First-principles data

At the PBE+rVV10L level, CdPb2CuO4 in Pmm2 (at 6 GPa) shows a DOS near E_F (about ±0.2 eV) of 0.396 states/eV per atom and a largest atomic spin magnetic moment of 0.000 Bohr magnetons.
According to r2SCAN meta-GGA, AuPt in R-3m has a DOS near E_F (about ±0.2 eV) of 0.519 states/eV per atom and a ⟨v_F⟩ of 7.234 10⁵ m/s.
At the PW91 level, NiTiSi4 in F222 shows a DOS near E_F (about ±0.2 eV) of 0.560 states/eV per atom.
At the DFT (PBE) level, VSi in Amm2 shows a DOS near E_F (about ±0.2 eV) of 0.557 states/eV per atom, a ⟨v_F⟩ of 4.404 10⁵ m/s and a ΔE relative to Cmmm of -31.94 meV atom⁻¹.
At the DFT (PBEsol) level, ordered PbSn0.5Ge0.5 in P-4m2 (uniaxial [110] strain of -2%) shows a DOS near E_F (about ±0.2 eV) of 0.201 states/eV per atom, a ⟨v_F⟩ of 6.905 10⁵ m/s, an E_strained − E_unstrained of 0.959 meV atom⁻¹ and an applied uniaxial stress (σ > 0 for tension) of -0.477 GPa.
At the WC level, Mo6PtSi in Pm-3 (remark: doubtful) shows a DOS near E_F (about ±0.2 eV) of 0.436 states/eV per atom.
At the RPBE level, Ni2HfSi2 in I4/mmm shows a DOS near E_F (about ±0.2 eV) of 0.541 states/eV per atom.
At the AM05 level, NbZrSr2O6 in P4/mmm (remark: doubtful) shows a DOS near E_F (about ±0.2 eV) of 0.214 states/eV per atom.
At the DFT-LDA level, MgAg2Sc in Fm-3m shows a DOS near E_F (about ±0.2 eV) of 0.646 states/eV per atom and a ⟨v_F⟩ of 5.317 10⁵ m/s.
According to DFT (PBEsol), FeCdSr2O4 in I4/mmm (-2.4% (100) biaxial strain) has a DOS near E_F (about ±0.2 eV) of 0.499 states/eV per atom, a spin polarisation near the Fermi level of -65.69 %, a largest atomic spin magnetic moment of 2.452 Bohr magnetons, an E_strained − E_unstrained of 11.02 meV atom⁻¹ and an avg. in-plane stress (+ = tension) of -5.060 GPa.
According to DFT (PBEsol), HfTi4N5 in R-3m (+2% biaxial strain in the (0001) plane) has a DOS near E_F (about ±0.2 eV) of 0.410 states/eV per atom, an E_strained − E_unstrained of 12.21 meV atom⁻¹ and an avg. in-plane stress (+ = tension) of 10.06 GPa.
In the lab, unstrained MnO2 (P42/mnm) shows an ordered moment of 2.34 μB (for Mn). According to revPBE, beta-MnO2 in P4_2/mnm (uniaxial [001] strain of +1%) has a DOS near E_F (about ±0.2 eV) of 0.173 states/eV per atom and a largest atomic spin magnetic moment of 2.437 Bohr magnetons.
At the rVV10 level, InYP2 in P4/mmm shows a DOS near E_F (about ±0.2 eV) of 0.397 states/eV per atom, a ⟨v_F⟩ of 5.157 10⁵ m/s, an arithmetic mean of the Voigt and Reuss shear moduli of 37.83 GPa, a VRH-averaged elastic modulus E of 97.00 GPa, an elastic tensor component C11 of 132.0 GPa and an elastic tensor component C12 of 56.31 GPa.
According to r2SCAN meta-GGA, CoIrGe in P6_3/mmc has a DOS near E_F (about ±0.2 eV) of 0.635 states/eV per atom.
At the DFT (PBE) level, Pt3CoGeSi3 in Pm shows a DOS near E_F (about ±0.2 eV) of 0.298 states/eV per atom.
According to DFT (PBE), VWS2Te2 in P-6m2 has a DOS near E_F (about ±0.2 eV) of 0.391 states/eV per atom, a spin polarisation near the Fermi level of -35.88 % and a largest atomic spin magnetic moment of 0.681 Bohr magnetons.
According to DFT (PBEsol), Ni3PtGeSi3 in Pm (+1.5% equibiaxial strain in (001), other strain components zero) has a DOS near E_F (about ±0.2 eV) of 0.288 states/eV per atom, an E_strained − E_unstrained of 7.190 meV atom⁻¹ and an avg. in-plane stress (+ = tension) of 5.741 GPa.
According to WC, TaW2TiSi4 in Pmm2 has a DOS near E_F (about ±0.2 eV) of 0.447 states/eV per atom.
At the PBE+D3(BJ) level, 1T-PtSe2 in P-3m1 (+1% (0001) biaxial strain) shows a DOS near E_F (about ±0.2 eV) of 0.246 states/eV per atom, an E_strained − E_unstrained of 2.360 meV atom⁻¹ and an avg. in-plane stress (+ = tension) of 1.907 GPa.
According to revPBE, Al4CuRh in I422 has a DOS near E_F (about ±0.2 eV) of 0.381 states/eV per atom.
At the DFT-LDA level, GaAg2BSi2 in P-6m2 shows a DOS near E_F (about ±0.2 eV) of 0.207 states/eV per atom.
At the LAK level, NiMn2Fe in P4/mmm (remark: not the ground state) shows a DOS near E_F (about ±0.2 eV) of 0.610 states/eV per atom, a ⟨v_F⟩ of 3.617 10⁵ m/s, a spin polarisation near the Fermi level of -36.64 % and a largest atomic spin magnetic moment of 3.329 Bohr magnetons.
According to r2SCAN meta-GGA, V3GeN in Cmcm (at 7.5 GPa) has a DOS near E_F (about ±0.2 eV) of 0.664 states/eV per atom.
According to DFT (PBEsol), a two-dimensional crystal of NbS2 has a DOS near E_F (about ±0.2 eV) of 0.839 states/eV per atom.
At the DFT (PBE) level, Al2AgNi in R3m (-3% (0001) biaxial strain) shows a DOS near E_F (about ±0.2 eV) of 0.461 states/eV per atom, a ⟨v_F⟩ of 5.299 10⁵ m/s and an avg. in-plane stress (+ = tension) of -6.917 GPa.
At the PBE+D3(BJ) level, AlAuNBr in R3m shows a DOS near E_F (about ±0.2 eV) of 0.456 states/eV per atom and a ⟨v_F⟩ of 2.900 10⁵ m/s.
At the DFT (PBE) level, Pd5Fe3 in Pmm2 shows a DOS near E_F (about ±0.2 eV) of 0.801 states/eV per atom, a spin polarisation near the Fermi level of -63.28 % and a largest atomic spin magnetic moment of 3.018 Bohr magnetons.
At the DFT-LDA level, Sn2AsBr in Amm2 (P = 1.5 GPa) (remark: doubtful) shows a DOS near E_F (about ±0.2 eV) of 0.206 states/eV per atom.
According to DFT (PBEsol), Al2RhRu in Fm-3m (in the RuCoAl2 lattice) has a DOS near E_F (about ±0.2 eV) of 0.270 states/eV per atom and a ⟨v_F⟩ of 8.317 10⁵ m/s.
At the r2SCAN meta-GGA level, In2Pt in Fm-3m shows a DOS near E_F (about ±0.2 eV) of 0.376 states/eV per atom and a ⟨v_F⟩ of 11.64 10⁵ m/s.
According to r2SCAN+D3(BJ), SrBi3 in Pm-3m (remark: doubtful) has a DOS near E_F (about ±0.2 eV) of 0.481 states/eV per atom and a ⟨v_F⟩ of 9.505 10⁵ m/s.
According to DFT (PBEsol), Al4CuNiIr2 in Cmmm (under uniaxial strain of +2.4% in the [010] direction, other dimensions fixed) has a DOS near E_F (about ±0.2 eV) of 0.334 states/eV per atom, an E_strained − E_unstrained of 5.195 meV atom⁻¹ and an applied uniaxial stress (σ > 0 for tension) of 5.168 GPa.